Simulation summary

| Crystal | Symmetry | System | Method | Remark | Result | lab value |
|---|---|---|---|---|---|---|
| molybdenum rhenium sulfide (MoReS4) | - | 2D form | DFT (LDA) | - | density of electronic states g(E) within roughly 0.2 eV on either side of the Fermi level 0.587 states/eV per atom | - |
| intermetallic VNb | Pmm2 | - | BEEF-vdW | - | V/N 15.9 Å^3/atom | - |
| Ta3Cr5 | Cmmm | +1.5% uniaxial strain along [010] | revTPSS | - | density of electronic states g(E) within roughly 0.2 eV on either side of the Fermi level 0.712 states/eV per atom | - |
| Ge5SSe3Te | R3m | R3m order with 7% unlike pairs | DFT-HSE06 | doubtful: it includes the strain energy of another functional's geometry | energy per atom referenced to the R3m-ordered phase with 29% unlike pairs 0.397 meV/atom | - |
| intermetallic Ni3In | I4/mmm | - | DFT-HSE06 | doubtful: it includes the strain energy of another functional's geometry | E_f -0.03 eV/atom | Ni3In (P63/mmc): formation enthalpy -46.93 kJ/mol, or -0.1216 eV/atom (298.15 K, experimental value quoted from Schmid) |
| ordered Zn0.25Cd0.75S | I-42m | - | CAM-B3LYP | - | theoretical E_gap 4.89 eV | - |
| LiBiO2 | P63/mmc | - | LDA+U | - | directionally averaged hole effective mass (harmonic mean) 1.513 m₀ | - |
| zirconium tungsten chromium nitride (ZrW2CrN2) | P4mm | - | MACE-MPA-0 (machine-learned potential) | - | arithmetic mean of the Voigt and Reuss shear moduli 103.0 GPa; Young's modulus E in the Hill approximation 276.4 GPa; single-crystal elastic constant C11 431.1 GPa; single-crystal elastic constant C12 273.9 GPa; single-crystal elastic constant C13 195.9 GPa; single-crystal elastic constant C33 432.1 GPa | - |
| GeZrO3 | R3m | - | DFT-HSE06 | - | single-crystal elastic constant C33 115.5 GPa; single-crystal elastic constant C44 36.91 GPa; ν (Hill average) 0.337; isotropic aggregate VP 6.037 km/s; transverse acoustic velocity vT in polycrystalline form 2.997 km/s; Debye temperature from elastic constants 412.4 K | - |
| Cd4Hg2SeSTe4 | C222 | +1% biaxial strain in the (001) plane, other dimensions held | DFT-HSE06 | - | theoretical E_gap 0.70 eV | - |
| intermetallic Ti4Co | Ibam | - | MACE-MPA-0 (machine-learned potential) | - | arithmetic mean of the Voigt and Reuss shear moduli 26.83 GPa; Young's modulus E in the Hill approximation 74.39 GPa; ν (Hill average) 0.386; isotropic aggregate VP 5.183 km/s; transverse acoustic velocity vT in polycrystalline form 2.232 km/s; Debye temperature from elastic constants 301.5 K | - |
| CdHg2ZnTe4 | R3m | - | DFT-PBEsol | - | density of electronic states g(E) within roughly 0.2 eV on either side of the Fermi level 0.474 states/eV per atom | - |
| C2HgN2 | I-42d | at 6 GPa | mBJ | - | directionally averaged hole effective mass (harmonic mean) 2.401 m₀ | - |
| MgSiB4 | P6/mmm | - | DFT (LDA) | doubtful: it includes the strain energy of another functional's geometry | E_f 0.12 eV/atom | - |
| kesterite-type Cu2ZnSiS4 | - | - | DFT (LDA) | doubtful: it includes the strain energy of another functional's geometry | E_f -0.67 eV/atom | - |
| intermetallic RhCu7 | Fm-3m | -2% biaxial strain in the (001) plane | DFT (LDA) | - | V/N 11.1 Å^3/atom | - |
| Al2PAs | P3m1 | - | DFT-r2SCAN | - | D_calc 3.065 g/cm^3; mean nearest-neighbour distance 2.400 Å; cell parameter a 3.932 Å; c-axis lattice parameter 12.93 Å; average nearest-neighbor distance at the 4-coordinate Al site 2.414 Å | - |
| tetragonal KNbO3 | - | - | TPSS | doubtful | directionally averaged hole effective mass (harmonic mean) 1.495 m₀ | - |
| Ta6GeSb | Pm-3 | - | DFT-r2SCAN | - | D_calc 15.01 g/cm^3; mean nearest-neighbour distance 2.672 Å; cell parameter a 5.212 Å; average nearest-neighbor distance at the 14-coordinate Ta site 3.029 Å | - |
| Hf4ZrN4 | I4/m | - | DFT-PBEsol | - | bulk modulus B0 240 GPa | - |
| C4H8N10O8 | P-1 | +1.6% biaxial strain in the (010) plane, other dimensions held | HSE06+D3(BJ) | - | theoretical minimum direct energy gap 3.820 eV | - |
| iron silicide (Fe2Si) | P-3m1 | +1.6% uniaxial strain along [0001] | OFR2 | - | density of electronic states g(E) within roughly 0.2 eV on either side of the Fermi level 0.485 states/eV per atom; spin polarization near the Fermi level 71.72 %; maximum local spin moment 2.586 Bohr magnetons | - |
| intermetallic Ir2CoNiAl4 | P4mm | - | PET-OMat-S (machine-learned potential) | without LO-TO splitting | maximum zone-center phonon frequency (no LO-TO splitting) 430 cm^-1 | - |
| lithium tantalum bismuth oxide (Li2TaBiO6) | R3 | - | DFT-PBEsol | - | transverse acoustic velocity vT in polycrystalline form 3.301 km/s; Debye temperature from elastic constants 488.1 K | - |